Simulation summary

SrNbNO<sub>2</sub> [#108] / hybrid DFT (HSE06) / calculated E<sub>g</sub> 2.8 eV [lab value: SrNbNO2 (alloy, I4/mcm): band gap 1.9 eV (optical absorption edge)]
SrYAg2 [P4/mmm], on the lattice of SrCaAg2 / hybrid DFT (HSE06) (remark: doubtful: the average over energy may be far from the value at the Fermi level itself, and can even change the other way) / D(E) averaged from about 0.2 eV below to about 0.2 eV above E<sub>F</sub> 0.690 states/eV per atom
Mg<sub>2</sub>Ag<sub>3</sub>Sn [#12] / PET-MAD-S 1.6 (machine-learned potential) / highest Gamma-point phonon wavenumber of the calculated cell 221.8 cm⁻¹
MgSc<sub>2</sub>ZrO<sub>6</sub> [#146] / DFT-PBEsol (remark: without LO-TO splitting) / highest phonon wavenumber at q = 0 (without LO–TO splitting) 653 cm⁻¹